DFT-r2SCAN gives ZrMgSc₂ (No. 160) an Im ε_inter at ħω = 0.5 eV of 96, an Im ε_inter at ħω = 0.75 eV of 56, an Im ε_inter at ħω = 1 eV of 54, an Im ε_inter at ħω = 1.25 eV of 37, an Im ε_inter at ħω = 1.5 eV of 28 and an Im ε_inter at ħω = 2 eV of 14.
DFT-r2SCAN predicts that PtFeV₆ (No. 200) has a slope of ln(magnetic moment) vs. ln(volume) of 3.41 and a modulus of hydrostatic compression of 212 GPa.
DFT-r2SCAN predicts that LaAcAs₂O₈ (No. 119) has a Vzz at the La nucleus of -7.51 ×10²¹ V/m², an EFG asymmetry parameter η at the La site of 0.00, a size of the La NMR quadrupolar coupling CQ of 37.4 MHz, a highest nuclear quadrupole resonance frequency of lanthanum of 8.02 MHz, a Vzz at the Ac nucleus of -11.3 ×10²¹ V/m² and an EFG asymmetry parameter η at the Ac site of 0.00.
Measurements on Hf0.5Ti0.5O2 (columbite-type (alpha-PbO2), disordered cations, Pbcn) find a bulk modulus of 147 GPa (ceramic, 300 K, high-pressure x-ray diffraction). DFT-r2SCAN predicts that ordered Hf₀.₅Ti₀.₅O₂ (No. 18) has a pressure coefficient of the band gap dE_g/dP of 20.9 meV/GPa, a theoretical ∂Eg/∂(ln V) of -4.58 eV, a theoretical direct band gap deformation potential ∂Eg,dir/∂ln V of -4.58 eV and a modulus of hydrostatic compression of 219 GPa.